Computed values

Within PET-OMat-S (machine-learned potential), CoNi₂Si₆ (Immm) is found to have a volume of 13.0 Å³/atom.
Measurements on YCl3 (C2/m) find a volume of 31.05 Å³/atom (diffraction). YCl3 (C2/m) was studied in r2SCAN+D3(BJ), where its volume equals 29.9 Å³/atom.
Within Stillinger-Weber (force field), CdHgSSe (R3m) is found to have a volume of 26.4 Å³/atom.
LiBiTi₂O₆ (R3) was studied in SevenNet-l3i5 (machine-learned potential), where its volume equals 11.8 Å³/atom.
Experimentally, Rb2SnCl6 (Fm-3m) has a volume of 28.94 Å³/atom (diffraction). vacancy-ordered double perovskite rubidium hexachlorostannate(IV) (Fm-3m) was studied in r2SCAN+D3(BJ)-ATM, where its volume equals 28.4 Å³/atom.
Within DFT-PBE, CuAu-ordered InGaP₂ (P-4m2) is found to have a volume of 23.6 Å³/atom.
Experiment gives AuAl2 (Fm-3m) a volume of 18.00 Å³/atom (diffraction). purple gold (AuAl₂) was studied in DFT-PBEsol, where its volume equals 18.0 Å³/atom.
Within DFT (LDA), KRb2Au3Sb2 (R-3m) is found to have a volume of 28.9 Å³/atom.